1. ordered Mg0.2Cd0.8S0.6Se0.4 (#160): PET-OMAD-S (machine-learned potential) Voigt–Reuss–Hill shear modulus 14.74 GPa, Young's modulus (Voigt–Reuss–Hill average) 40.59 GPa, elastic constant C11 80.09 GPa, elastic constant C12 44.76 GPa, elastic constant C13 39.45 GPa, elastic constant C33 85.48 GPa
2. N (#12), pressurized to 0.5 GPa: DD-RSH-CAM theoretical VBM–CBM gap 14.9 eV; vs measured: N2 (Pa-3): optical gap 8.5 eV (film, 6 K, VUV absorption)
3. CaMgPb2P4 (#82): r2SCAN hole effective mass (harmonic mean over directions) 0.335 m0
4. MgFe3O4 (Pm-3m), spins up-up-down: PBEsol+SOC density of electronic states g(E) within roughly 0.2 eV on either side of the Fermi level 1.225 states/eV per atom, maximum atom-resolved spin moment 3.518 μ_B, maximum magnitude of the site-projected orbital moment 0.145 μ_B, ΔE vs. the FM-start solution 175.9 meV per Fe atom
5. Zr2S2SeTe (Pm): PET-OMAD-S (machine-learned potential) (remark: doubtful: it includes the strain energy of another functional's geometry) E_f -1.2 eV atom⁻¹
6. MnFeGe2 (#123), P4/mmm ordering, 33% unlike pairs: r2SCAN theoretical VBM–CBM gap 0.0 eV
7. awaruite (Ni3Fe), +4.5% equibiaxial strain in (111): MACE-MPA-0 (machine-learned potential) cell volume per atom 12 Å³ per atom; vs measured: unstrained Ni3Fe (Pm-3m): volume 11.14 Å³/atom (diffraction)
8. FeCo3Ni3 (#160): EAM (force field) min. optical phonon freq. at Γ (imag. as negative) 55.56 1/cm
9. ordered PbS0.5Te0.5 (#12): PET-OMat-S (machine-learned potential) ΔE vs. I41/amd order -26.68 meV per atom
10. BaSr2AlO4F (#140), -2.4% equibiaxial strain in (110): r2SCAN hole effective mass (harmonic mean over directions) 1.795 m0, elastic strain energy 11.71 meV per atom, average in-plane normal stress (+ tensile, − compressive) -5.473 GPa
11. ordered Mg0.5Cd0.25Zn0.25Te (#8): evGW@r²SCAN theoretical minimum direct band gap 3.034 eV
12. CoFCl (P21/m), spins up-up-down-down: rev-vdW-DF2 (remark: doubtful: the gap is so narrow that the bands may be crossed or inverted) theoretical VBM–CBM gap 0.1 eV
13. ordered YAgHf0.5Zr0.5S4 (#12): HSE06 ⟨d_NN⟩ (Hf site, 6-fold coordination) 2.554 Å
14. VRuFeIn (F-43m): PET-OMat-S (machine-learned potential) bulk modulus K 192 GPa
15. VOF2 (#44), 90° spin-spiral state: LDA magnetic moment per atom 0.0 μB/atom
16. Mo3Pt5 (#65): PBEsol density of electronic states g(E) within roughly 0.2 eV on either side of the Fermi level 1.077 states/eV per atom, Voigt–Reuss–Hill shear modulus 131.7 GPa, Young's modulus (Voigt–Reuss–Hill average) 343.6 GPa, ΔE relative to P4/mmm 108.7 meV per atom, VRH Poisson's ratio 0.305, isotropic aggregate V_P 5.173 km s⁻¹